When RuMo3Nb4 (Pmmm, No. 47) is calculated with HSE06, the computed band gap is 0.00 eV.
When Te2Se (R3m, No. 160) (P = 1 GPa) is calculated with PET-MAD-S 1.6+D3(BJ) (machine-learned potential), the lowest optical phonon at the zone centre (negative if imaginary) is 82.56 cm⁻¹, the mean lattice thermal conductivity at 300 K is 2.617 W/(m K), the lattice thermal conductivity across the c axis at 300 K is 3.264 W/(m K), the lattice thermal conductivity along the c axis at 300 K is 1.321 W/(m K) and the mean lattice thermal conductivity at 300 K with a single isotope of each element is 2.636 W/(m K).
We ran r2SCAN+D4 on AlCuSeS (Pm, No. 6) and found that its volume is 23.8 Å³ per atom.
When HfPdSi (P-6m2) is calculated with PBEsol, the formation energy is -0.89 eV per atom.
When AlIn4N2Sb3 (R3m, No. 160) is calculated with LDA, the volume is 24.3 Å³ per atom.
We ran r2SCAN+SOC on Ru2SrGeAs (I4mm, No. 107) and found that its volume is 19.2 Å³ per atom.
When GaRhFeZr (F-43m, No. 216) (+0.75% isotropic strain within the (001) plane) is calculated with BLYP, the volume is 15.7 Å³ per atom.
When Sn3Ni2 (P63/mmc, No. 194) is calculated with PBEsol, the volume is 18.4 Å³ per atom.
We ran r2SCAN on AgK2CsO2 (I4/mmm, No. 139) and found that its formation energy is -1.08 eV per atom.
When TlKSrO2 (C2/m, No. 12) is calculated with HSE06+D3(BJ), the hole mass (harmonic mean over directions) is 1.338 m_e.
We ran r2SCAN on stannite HgCu2GeS4 (-1% isotropic strain within the (110) plane) and found that its strain normal to the (110) plane is 0.817 %.
We ran PBEsol on Ni5SiAs (P4/mmm, No. 123) and found that its density of states within about 0.2 eV of the Fermi level is 0.562 states/eV per atom, its shear modulus (Hill average) is 76.07 GPa, its Young's modulus (Hill average) is 203.2 GPa, its elastic constant C11 is 292.0 GPa, its elastic constant C12 is 139.7 GPa and its elastic constant C13 is 183.9 GPa.
We ran PBEsol on BaB2HfO6 (R-3) (-1% uniaxial strain along [11-20]) (remark: without LO-TO splitting) and found that its highest zone-center phonon is 1255 cm⁻¹.
When SnCuAsSe (R3m, No. 160) is calculated with LDA, the formation energy is -0.15 eV per atom.
We ran r2SCAN on Al4GaAs5 (R3m, No. 160) and found that its formation energy is -0.60 eV per atom.
When CrNbN (P4/nmm, No. 129) (-1% [001] uniaxial strain) is calculated with LDA, the computed band gap is 0.00 eV.
When chalcopyrite-type zinc silicon phosphide (+2% biaxial (100) strain at constant perpendicular cell length) is calculated with PBEsol+D3(BJ), the computed smallest direct gap is 1.347 eV. As measured, unstrained ZnSiP2 (I-42d) has a smallest direct gap of 3.03 eV (80 K, thermoreflection).
We ran HSE06+D3(BJ) on PtSnHfSe6 (R3, No. 146) and found that its lowest optical phonon at the zone centre (negative if imaginary) is 23.07 cm⁻¹.
When Sr4Pd4SbAs3 (Imm2) is calculated with PET-OMAD-S (machine-learned potential), the formation energy is -0.93 eV per atom.
We ran r2SCAN on Rh3PtSr2 (R-3m, No. 166) and found that its density of states within about 0.2 eV of the Fermi level is 0.815 states/eV per atom, its Drude plasma energy (mean over directions) is 4.407 eV, its Drude plasma energy (in the basal plane) is 4.424 eV, its Drude plasma energy (along c) is 4.374 eV, its resistivity times mean free path, ρλ (mean over directions) is 12.85 10⁻¹⁶ Ω m² and its resistivity times mean free path, ρλ (in the basal plane) is 12.80 10⁻¹⁶ Ω m².
We ran HSE06 on cuprous chromite (Cmcm, No. 63) (P = 4.5 GPa) and found that its largest spin moment on one atom is 2.823 μB. As measured, CuCrO2 (R-3m) at ambient pressure has an ordered moment of 2.8 μB (single crystal, for Cr, 5 K, neutron diffraction).
We ran r2SCAN on BeHgMgS3 (Imm2, No. 44) (-4.5% biaxial (001) strain at constant perpendicular cell length) and found that its computed smallest direct gap is 2.152 eV.
We ran GFN1-xTB (tight binding) on boron nitride (Fmm2, No. 42) ([001], [010] shear strain component = +5.4%) (remark: without LO-TO splitting) and found that its highest zone-center phonon is 1254 cm⁻¹. Measurements on unstrained BN (hexagonal, AA' stacking, P63/mmc) find a highest zone-centre phonon of 1367 cm⁻¹ (infrared spectroscopy).
When BAl4As4Sb (Imm2, No. 44) is calculated with r2SCAN, the density is 4.043 g/cm³, the mean distance to the nearest neighbour is 2.405 Å, the lattice constant a is 3.941 Å, the lattice constant b is 3.946 Å, the lattice constant c is 28.54 Å and the mean distance from the B site to its 4 nearest neighbours is 2.267 Å.